- V₂Co₂₁B₆ (space group Fm-3m): r²SCAN mean linear thermal expansion (100 K) 4.2 ppm/K, mean linear thermal expansion (200 K) 7.8 ppm/K, mean linear thermal expansion (300 K) 9.3 ppm/K, mean linear thermal expansion (400 K) 10.0 ppm/K, mean linear thermal expansion (500 K) 10.3 ppm/K, mean linear thermal expansion (700 K) 10.7 ppm/K
- TiTa₂C₃ (space group Immm): r²SCAN mean linear thermal expansion (100 K) 2.8 ppm/K, mean linear thermal expansion (200 K) 4.6 ppm/K, mean linear thermal expansion (300 K) 5.8 ppm/K, mean linear thermal expansion (400 K) 6.4 ppm/K, mean linear thermal expansion (500 K) 6.8 ppm/K, mean linear thermal expansion (700 K) 7.2 ppm/K
- Ga₇BN₈ (space group Cm): r²SCAN mean linear thermal expansion (200 K) 2.8 ppm/K, mean linear thermal expansion (300 K) 4.3 ppm/K, mean linear thermal expansion (400 K) 5.3 ppm/K, mean linear thermal expansion (500 K) 5.8 ppm/K, mean linear thermal expansion (700 K) 6.4 ppm/K, mean linear thermal expansion (1000 K) 6.7 ppm/K
- VP₄ (space group C2/c): r²SCAN mean linear thermal expansion (1000 K) 9.4 ppm/K
- 1T-TiTe2 (space group P-3m1): r²SCAN+rVV10 mean linear thermal expansion (100 K) 13.2 ppm/K, mean linear thermal expansion (200 K) 16.0 ppm/K, mean linear thermal expansion (300 K) 16.7 ppm/K, mean linear thermal expansion (400 K) 16.9 ppm/K, mean linear thermal expansion (500 K) 17.0 ppm/K, mean linear thermal expansion (700 K) 17.1 ppm/K
- Föppl-structure Li₂O₂: r²SCAN mean linear thermal expansion (100 K) 9.0 ppm/K, mean linear thermal expansion (200 K) 21.0 ppm/K, mean linear thermal expansion (300 K) 26.0 ppm/K, mean linear thermal expansion (400 K) 29.0 ppm/K, mean linear thermal expansion (500 K) 30.0 ppm/K
- stannite-type Cu₂ZnGeSe₄: r²SCAN mean linear thermal expansion (1000 K) 10.9 ppm/K, mean linear thermal expansion (1300 K) 11.0 ppm/K
- orthorhombic CuNb₂O₆: r²SCAN mean linear thermal expansion (1000 K) 7.7 ppm/K, mean linear thermal expansion (1300 K) 7.7 ppm/K
- NiCu₃ (space group Pm-3m): r²SCAN mean linear thermal expansion (1000 K) 14.6 ppm/K
- hexagonal MnScO₃: r²SCAN+U mean linear thermal expansion (1000 K) 9.4 ppm/K, mean linear thermal expansion (1300 K) 9.5 ppm/K
- ordered Sn₀.₂₅Ge₀.₇₅ (space group P-4m2): r²SCAN mean linear thermal expansion (1000 K) 7.6 ppm/K, mean linear thermal expansion (1300 K) 7.7 ppm/K
- tetrataenite (FeNi): r²SCAN mean linear thermal expansion (100 K) 7.6 ppm/K, mean linear thermal expansion (200 K) 11.9 ppm/K, mean linear thermal expansion (300 K) 13.1 ppm/K, mean linear thermal expansion (400 K) 13.7 ppm/K, mean linear thermal expansion (500 K) 14.0 ppm/K, mean linear thermal expansion (700 K) 14.3 ppm/K
- CoGa₃ (space group P4₂/mnm): r²SCAN mean linear thermal expansion (100 K) 5.5 ppm/K, mean linear thermal expansion (200 K) 8.7 ppm/K, mean linear thermal expansion (300 K) 9.7 ppm/K, mean linear thermal expansion (400 K) 10.2 ppm/K, mean linear thermal expansion (500 K) 10.4 ppm/K, mean linear thermal expansion (700 K) 10.7 ppm/K
- Nb₃B₂ (space group P4/mbm): r²SCAN mean linear thermal expansion (100 K) 1.9 ppm/K, mean linear thermal expansion (200 K) 4.1 ppm/K, mean linear thermal expansion (300 K) 5.3 ppm/K, mean linear thermal expansion (400 K) 5.8 ppm/K, mean linear thermal expansion (500 K) 6.2 ppm/K, mean linear thermal expansion (700 K) 6.5 ppm/K; vs expt.: linear thermal expansion coefficient = 13.8 10⁻⁶/K (300 to 1300 K)
- Ti₃InN (space group Pm-3m): r²SCAN mean linear thermal expansion (100 K) 2.1 ppm/K, mean linear thermal expansion (200 K) 4.3 ppm/K, mean linear thermal expansion (300 K) 5.3 ppm/K, mean linear thermal expansion (400 K) 5.7 ppm/K, mean linear thermal expansion (500 K) 5.9 ppm/K, mean linear thermal expansion (700 K) 5.9 ppm/K
- α-Ga₂O₃ (space group R-3c): r²SCAN mean linear thermal expansion (1000 K) 9.2 ppm/K, mean linear thermal expansion (1300 K) 9.3 ppm/K
- Pd₄Se (space group P-42₁c): r²SCAN mean linear thermal expansion (100 K) 11.2 ppm/K, mean linear thermal expansion (200 K) 13.9 ppm/K, mean linear thermal expansion (300 K) 14.6 ppm/K, mean linear thermal expansion (400 K) 14.9 ppm/K, mean linear thermal expansion (500 K) 15.0 ppm/K, mean linear thermal expansion (700 K) 15.2 ppm/K
- CaLu₂O₄ (space group Pnma): r²SCAN mean linear thermal expansion (100 K) 6.1 ppm/K, mean linear thermal expansion (200 K) 9.7 ppm/K, mean linear thermal expansion (300 K) 11.3 ppm/K, mean linear thermal expansion (400 K) 12.0 ppm/K, mean linear thermal expansion (500 K) 12.3 ppm/K, mean linear thermal expansion (700 K) 12.7 ppm/K
- vasilite (Pd₁₆S₇): r²SCAN mean linear thermal expansion (100 K) 8.6 ppm/K, mean linear thermal expansion (200 K) 11.5 ppm/K, mean linear thermal expansion (300 K) 12.3 ppm/K, mean linear thermal expansion (400 K) 12.7 ppm/K, mean linear thermal expansion (500 K) 12.9 ppm/K, mean linear thermal expansion (700 K) 13.1 ppm/K
- delafossite CuGaO₂ (space group R-3m): r²SCAN mean linear thermal expansion (1000 K) 8.9 ppm/K, mean linear thermal expansion (1300 K) 9.1 ppm/K
- spinel MgIn₂S₄: r²SCAN mean linear thermal expansion (1000 K) 9.7 ppm/K, mean linear thermal expansion (1300 K) 9.7 ppm/K
- C-type La₂O₃: r²SCAN mean linear thermal expansion (1000 K) 8.6 ppm/K, mean linear thermal expansion (1300 K) 8.7 ppm/K
- orthorhombic GdScO₃: r²SCAN mean linear thermal expansion (100 K) 3.1 ppm/K, mean linear thermal expansion (200 K) 6.1 ppm/K, mean linear thermal expansion (300 K) 7.6 ppm/K, mean linear thermal expansion (400 K) 8.3 ppm/K, mean linear thermal expansion (500 K) 8.7 ppm/K, mean linear thermal expansion (700 K) 9.0 ppm/K; vs expt.: linear thermal expansion coefficient = 10.9 10⁻⁶/K (orthorhombic perovskite, single crystal)
- ZnGaAlO₄ (space group Imma): r²SCAN mean linear thermal expansion (1000 K) 8.6 ppm/K, mean linear thermal expansion (1300 K) 8.8 ppm/K
- orthorhombic MgSiN2 (space group Pna21): r²SCAN mean linear thermal expansion (100 K) 0.5 ppm/K, mean linear thermal expansion (200 K) 2.4 ppm/K, mean linear thermal expansion (300 K) 4.0 ppm/K, mean linear thermal expansion (400 K) 4.9 ppm/K, mean linear thermal expansion (500 K) 5.5 ppm/K, mean linear thermal expansion (700 K) 6.2 ppm/K; vs expt.: linear thermal expansion coefficient = 3.82 10⁻⁶/K (polycrystal, 300 K)
- TiNb3O6 (space group R-3): r²SCAN+U mean linear thermal expansion (100 K) 1.5 ppm/K, mean linear thermal expansion (200 K) 3.6 ppm/K, mean linear thermal expansion (300 K) 4.8 ppm/K, mean linear thermal expansion (400 K) 5.5 ppm/K, mean linear thermal expansion (500 K) 5.8 ppm/K, mean linear thermal expansion (700 K) 6.2 ppm/K